La2CoNiSe6 (space group R-3), +4.5% shear strain between [1-100] and [0001]
functional: GGA-PBE
net spin moment: 0.1 Bohr magnetons per atom

YNi9Ga4 (space group I4/mcm)
functional: GGA-PBE
net spin moment: 0.0 Bohr magnetons per atom

CoAg (space group P-6m2, no. 187), AFM stacking of FM (10-10) layers
functional: revPBE
net spin moment: 0.0 Bohr magnetons per atom

Mn₆CdGaC₂ (space group P4/mmm, no. 123)
functional: r²SCAN
net spin moment: 1.8 Bohr magnetons per atom

MnCoCuPb (space group F-43m)
functional: r²SCAN
net spin moment: 1.4 Bohr magnetons per atom

Fe₂PtNi (space group Cmmm, no. 65), biaxial ε_∥ = +3%, (010) plane
functional: GGA-PBEsol
net spin moment: 1.6 Bohr magnetons per atom

AgP₂VSe₆ (space group C2, no. 5)
functional: rev-vdW-DF2
net spin moment: 0.2 Bohr magnetons per atom
experimental value: saturation moment per atom = 0.15 μB (isothermal magnetization)

rhombohedral iron trifluoride
functional: r2SCANh
net spin moment: 0.0 Bohr magnetons per atom

MgMnGeO4 (space group Pnma)
functional: PBE+U
net spin moment: 0.0 Bohr magnetons per atom

MgMnSe₂ (space group Cm, no. 8), biaxial ε_∥ = +1%, (001) plane
functional: GGA-PBE
net spin moment: 1.2 Bohr magnetons per atom

TaNbCo₄ (space group R-3m, no. 166), biaxial ε_∥ = +4.5%, (0001) plane
functional: AM05
net spin moment: 0.3 Bohr magnetons per atom

L11 NiCu
functional: LAK
remark: doubtful
net spin moment: 0.3 Bohr magnetons per atom

K₂MgNiF₆ (space group P4/mmm, no. 123)
functional: r²SCAN
net spin moment: 0.0 Bohr magnetons per atom

CoPt (space group Pmma, no. 51)
functional: GGA-PBEsol
net spin moment: 1.1 Bohr magnetons per atom
experimental value: CoPt (CuAu type, P4/mmm): saturation moment per atom = 1 μB (0 K, ordered state)

HfVSe4 (space group P2/m), at 4 GPa
functional: PBE+D3(BJ)
net spin moment: 0.2 Bohr magnetons per atom

cobalt (space group Fm-3m, no. 225)
functional: r²SCAN
net spin moment: 1.8 Bohr magnetons per atom
experimental value: saturation moment per atom = 1.7 μB (fcc, bulk phase value)